* GaNbO₄ in Pnc2, orthorhombic: HISS volume 10.4 Å³ per atom; vs expt.: GaNbO4 (C2): volume = 12.59 Å³/atom (diffraction)
* WTiMo₂Te₈ in Pmm2, orthorhombic, P = 1 GPa: rVV10 volume 26.2 Å³ per atom
* Ba2SSe in R-3m: PET-OMat-S (machine-learned potential) volume 35.5 Å³ per atom
* Sc₂C in Pnnm, orthorhombic: DFT (PBEsol) volume 16.5 Å³ per atom
* LiInS in Cmcm: hybrid DFT (HSE06) volume 22.5 Å³ per atom
* Zr₂MoAu in Fm3̄m, cubic: hybrid DFT (HSE06) volume 18.9 Å³ per atom
* K₂AuH₅ in I4mm, tetragonal: DFT (r2SCAN) volume 17.2 Å³ per atom
* SrRh₂GeP in I4mm, tetragonal: optB88-vdW (remark: doubtful: it relaxed to a cell whose proportions differ from the given one's by over 8%) volume 19.1 Å³ per atom